DFT results

| Compound | Symmetry | System | experiment | Theory | Remark | Result |
|---|---|---|---|---|---|---|
| Rb3K3Hg3Te2Se | Imm2, orthorhombic | at 2 GPa | - | M08-HX | - | theoretical E_g (direct) 4.533 eV |
| B4PAsSb2 | I-42m, tetragonal | - | - | SevenNet-l3i5 (machine-learned potential) | without LO-TO splitting | highest phonon wavenumber at q = 0 (without LO–TO splitting) 702 cm^-1 |
| β-cristobalite SiO2 | I-42d | +4.5% shear strain between [110] and [001] | SiO2 (P3221): optical gap 8.5 eV (the onset of absorption, not the exciton's peak, at 80 K, by optical absorption, on a single crystal) | DFT-HSE06 | - | theoretical bandgap 7.49 eV |
| MgLa2HfO6 | R3, rhombohedral | - | - | DFT-PBEsol | - | incompressibility 113 GPa |
| ordered Ga0.5In0.5S | R3m, rhombohedral | - | - | DFT (LDA) | - | theoretical bandgap 0.00 eV |
| ZnCdHg3STe4 | Cm, monoclinic | - | - | DFT-HSE06 | - | cell volume per atom 32.0 Å^3/atom |
| BaFe2Se4 | I4/m | - | - | DFT-HSE06 | not the ground state | theoretical bandgap 0.00 eV |
| Cd2Zn2SSe3 | P3m1 | - | - | Stillinger-Weber (force field) | - | cell volume per atom 24.5 Å^3/atom |